Simulation summary

## NiNb2O6 (P-31m)
r²SCAN+U results
maximum local magnetic moment: 1.74 μ_B
magnetisation μ_0M: 0.00 T
min(E_non-FM) − E_FM: -5 meV per magnetic atom

## orthorhombic BaVF₄ (Cmc2₁)
r2SCAN results
maximum local magnetic moment: 2.22 μ_B
magnetisation μ_0M: 0.00 T
min(E_non-FM) − E_FM: -11 meV per magnetic atom

## Y2Co17 (R-3m)
PBE results
maximum local magnetic moment: 1.73 μ_B
magnetisation μ_0M: 1.24 T
unsigned degree of spin polarisation at E_F: 71 %
min(E_non-FM) − E_FM: 219 meV per magnetic atom
experiment: saturation magnetisation 1.26 T (Th2Zn17 type)

## Rb3NiPd2F9 (P4/mmm)
r²SCAN+U results
maximum local magnetic moment: 1.72 μ_B
magnetisation μ_0M: 0.00 T
min(E_non-FM) − E_FM: -289 meV per magnetic atom

## orthorhombic LiO₃ (Fdd2)
r2SCAN results
remark: the magnetic order is undecided
maximum local magnetic moment: 0.31 μ_B
magnetisation μ_0M: 0.00 T
min(E_non-FM) − E_FM: 0.0 meV per magnetic atom

## monoclinic RbFeS₂ (C2/c)
PBE results
maximum local magnetic moment: 2.70 μ_B
magnetisation μ_0M: 0.00 T
min(E_non-FM) − E_FM: -403 meV per magnetic atom
experiment: ordered moment 1.83 μB (for Fe, ordered moment quoted from Bronger and co-workers)

## FeHfO3 (Cc)
r²SCAN+U results
maximum local magnetic moment: 3.39 μ_B
magnetisation μ_0M: 0.00 T
min(E_non-FM) − E_FM: -22 meV per magnetic atom

## rhombohedral Ba₂MnSbO₆ (R3̄m)
r²SCAN+U results
maximum local magnetic moment: 4.19 μ_B
magnetisation μ_0M: 0.00 T
min(E_non-FM) − E_FM: -19 meV per magnetic atom